Computed values

formula & symmetry & theory & remark & result & experimental value \\
\hline
zinc blende beryllium sulfide & F-43m & HSE06 hybrid DFT & - & calculated least direct gap 6.80 eV & - \\
CaSr₂O₃ & Fddd & HSE06 hybrid DFT & - & calculated least direct gap 4.89 eV & - \\
Ho₃LiGeS₇ & P6₃ & HSE06 hybrid DFT & 4f levels left out & calculated least direct gap 3.05 eV & - \\
alpha-lanthanum metaborate & - & HSE06 hybrid DFT & - & calculated least direct gap 7.34 eV; calculated band gap with spin-orbit coupling 7.34 eV; density 4.20 g/cm³; energy above competing phases 8 meV/atom & density = 4.18 g/cm³ (monoclinic, single crystal) \\
GaCaGeH & P3m1 & HSE06 hybrid DFT & - & calculated least direct gap 1.78 eV & - \\
Th3P4-type Th₃As₄ & - & HSE06 hybrid DFT & - & calculated least direct gap 0.74 eV & band gap = 0.43 eV (experimental value quoted from the Gmelin handbook) \\
MnNiNd₂O₆ & P2₁/c & r2SCAN+U & 4f levels left out & calculated least direct gap 2.36 eV & - \\
Ba₂InNbO₆ (barium indium niobate) & Fm-3m & HSE06 hybrid DFT & - & calculated least direct gap 5.21 eV & - \\
Ca₂SrSb₂ & P-3m1 & HSE06 hybrid DFT & - & calculated least direct gap 2.38 eV & - \\
Ir₂Ba₄O₉ & P321 & r2SCAN meta-GGA & - & calculated least direct gap 0.07 eV & - \\
C22F14 & C2/m & HSE06+D3 & - & calculated least direct gap 3.11 eV; density 1.90 g/cm³; energy above competing phases 426 meV/atom & C22F14 (P21/c): optical gap = 1.78 eV (film, spectroscopic ellipsometry) \\
Ga₂Cd₃S₆ & R3 & HSE06 hybrid DFT & - & calculated least direct gap 2.68 eV & - \\
TiCoRuAl & F-43m & r2SCAN meta-GGA & - & calculated least direct gap 0.15 eV; calculated band gap with spin-orbit coupling 0.14 eV & - \\
Li₂SbF₅ & Cm & HSE06 hybrid DFT & - & calculated least direct gap 6.80 eV; calculated band gap with spin-orbit coupling 6.50 eV & - \\
ZrGeO₃ & R-3 & HSE06+D3 & - & calculated least direct gap 3.69 eV; density 4.66 g/cm³; energy above competing phases 309 meV/atom & - \\
AlTeI & P21/c & HSE06 hybrid DFT & - & calculated least direct gap 3.39 eV & - \\